Formula & Symmetry & measured & Method & Atomic volume [A^3/atom] \\
\hline
brucite H$_{2}$MgO$_{2}$ & P-3m1, No. 164 & volume 8.15 Å³/atom (diffraction) & rVV10 & 8.1 \\